Simulation summary

With PBEsol, we obtain for CoPdSi2 [P4mm] an average volume per atom of 12 Å3/atom. With PBEsol, we obtain for L12 MnPt3 an average volume per atom of 15 Å3/atom. When it is measured, the volume is 14.83 Å³/atom (diffraction). With MACE-MPA-0 (machine-learned potential), we obtain for Ge2 O6 Ti1 Zr1 [Pmm2, #25] (at 6 GPa) an average volume per atom of 13 Å3/atom. With PET-OMAD-S (machine-learned potential), we obtain for Ba2 O6 Pb1 Sn1 [P4/mmm, #123] (at 2.5 GPa) an average volume per atom of 15 Å3/atom. Calculations on Sb1 W1 [P63/mmc, #194] with revTPSS yield an average volume per atom of 21 Å3/atom. Calculations on half-Heusler MgPtSb with PBE yield an average volume per atom of 21 Å3/atom. With PBE+D3, we obtain for magnesium oxide (MgO) [Fm-3m, #225] (at 6 GPa) an average volume per atom of 9 Å3/atom. As measured, MgO (Fm-3m) at ambient pressure has a volume of 9.35 Å³/atom (300 K, diffraction). With PBEsol, we obtain for A15 V3Al an average volume per atom of 13 Å3/atom. With PBEsol, we obtain for Ca1 O9 Sn3 Sr2 [P4/mmm, #123] (at 4.5 GPa) an average volume per atom of 13 Å3/atom. Calculations on 3R-MoS2 [R3m] with PET-OMAD-S+D3(BJ) (machine-learned potential) yield an average volume per atom of 16 Å3/atom. Measurements on it find a volume of 17.61 Å³/atom (diffraction). With MACE-MPA-0 (machine-learned potential), we obtain for Ba2 Hf1 O6 Ti1 [Fm-3m, #225] an average volume per atom of 14 Å3/atom. Calculations on Sn2OF5 [C2/m] with SevenNet-0 (machine-learned potential) yield an average volume per atom of 15 Å3/atom. Experiment gives Sn2OF5 (C2/m) a volume of 14.19 Å³/atom (293 K, diffraction).